{"compound": "Nd2CdHg", "space_group": "P4/mmm", "system": "1 + 1 superlattice", "method": "r2SCAN+SOC", "remark": "doubtful: differences from other cells or methods may come from unequal k-meshes, smearings or other settings", "magnetic moment [μ_B/atom]": 1.87}
{"compound": "tetragonal Mn2FeIr2CoAl2", "space_group": "P-4m2", "method": "GGA-PBEsol", "magnetic moment [μ_B/atom]": 0.88}
{"compound": "tetragonal DyCo2BC", "space_group": "I4mm", "method": "HSE12", "magnetic moment [μ_B/atom]": 1.05}
{"compound": "monoclinic Co2Cu2NiAg", "space_group": "Cm", "system": "2/2 SL", "method": "vdW-DF-cx", "magnetic moment [μ_B/atom]": 0.60}
{"compound": "cubic MnCr", "space_group": "Pm-3m", "system": "1/1 SL", "method": "r²SCAN", "remark": "doubtful", "magnetic moment [μ_B/atom]": 0.35}
{"compound": "orthorhombic Sr2Ca2NiCo3", "space_group": "Pmm2", "system": "1/1 SL", "method": "BEEF-vdW", "magnetic moment [μ_B/atom]": 0.31}
{"compound": "hexagonal CoPtNi", "space_group": "P-6m2", "method": "v2-sregTM", "magnetic moment [μ_B/atom]": 1.01}
{"compound": "hexagonal CrCoSi", "space_group": "P6_3/mmc", "method": "GGA-PBEsol", "magnetic moment [μ_B/atom]": 0.60}
{"compound": "tetragonal FeIr4ZnGa2", "space_group": "P4/mmm", "method": "vdW-DF2", "magnetic moment [μ_B/atom]": 0.52}
{"compound": "trigonal VSeS", "space_group": "P3m1", "system": "3/3 SL", "method": "vdW-DF-cx", "magnetic moment [μ_B/atom]": 0.20}
{"compound": "L12 CrPt3", "method": "WC", "magnetic moment [μ_B/atom]": 0.69, "lab value": "net moment 0.63 μB/atom (from the magnetisation, on an annealed alloy)"}
{"compound": "orthorhombic Rh6CoNi", "space_group": "Pmma", "system": "2/2 SL", "method": "r²SCAN", "magnetic moment [μ_B/atom]": 0.81}
{"compound": "monoclinic CrWMn2O8", "space_group": "C2/m", "system": "2/2 SL", "method": "GGA-PBEsol", "magnetic moment [μ_B/atom]": 0.83}
{"compound": "hexagonal CaFe2Ni3", "space_group": "P6/mmm", "method": "OFR2", "magnetic moment [μ_B/atom]": 1.22}
{"compound": "tetragonal EuCuSeF", "space_group": "P4/nmm", "method": "HSE", "magnetic moment [μ_B/atom]": 1.75}
{"compound": "monoclinic Cs2NiRhS4", "space_group": "P2/m", "system": "1/1 SL", "method": "SOGGA", "magnetic moment [μ_B/atom]": 0.12}